[DFT (PBEsol)] ordered MgS0.25Se0.25Te0.5 (P3m1): computed bandgap energy = 1.7 eV
[PBEsol+U] Cd2ZnSe3 (P3m1), -3% uniaxial strain along [0001], other dimensions held: computed minimum vertical band gap = 0.722 eV [measured: unstrained Cd2ZnSe3 (alloy, P63mc): band gap 1.99 eV (295 K, photoluminescence)]
[DFT (r2SCAN)] In6NP4As (P3m1): formation enthalpy = -0.2 eV atom⁻¹
[MACE-MPA-0 (machine-learned potential)] Al2Ni3ZnTi2 (P-4m2): B0 = 148 GPa
[SG4] wurtzite ZnS, +1.5% shear strain between [0001] and [1-100]: computed minimum vertical band gap = 2.200 eV [measured: unstrained ZnS (2H, P63mc): band gap 3.91 eV (2 K, gap at Gamma)]
[DFT (r2SCAN)] Ga2AlSbAs2 (Cm): average volume per atom = 25 A^3/atom
[hybrid DFT (HSE06)] CuSr2 (Pnnm), on the lattice of Sr2Au: density of electronic states g(E) within roughly 0.2 eV on either side of the Fermi level = 0.618 states/eV per atom
[DFT (r2SCAN)] ordered Ta0.5Nb0.5As0.5P0.5 (Pmm2), -3% biaxial strain in the (001) plane, other dimensions held: density of electronic states g(E) within roughly 0.2 eV on either side of the Fermi level = 0.106 states/eV per atom, E(ε) − E(0) = 48.80 meV atom⁻¹, average in-plane normal stress (+ tensile, − compressive) = -16.70 GPa
[MACE-MPA-0 (machine-learned potential)] ordered Ba0.5Sr0.5 (Cmmm) (remark: without LO-TO splitting): maximum zone-center phonon frequency (no LO-TO splitting) = 82 cm-1
[DFT (PBEsol)] InTl2Cs3O6 (C2/m): formation enthalpy = -1.2 eV atom⁻¹
[MACE-MPA-0 (machine-learned potential)] Pb2Pt (Fm-3m): formation enthalpy = -0.2 eV atom⁻¹
[WC] Zn2PS4 (I-42m): density of electronic states g(E) within roughly 0.2 eV on either side of the Fermi level = 0.385 states/eV per atom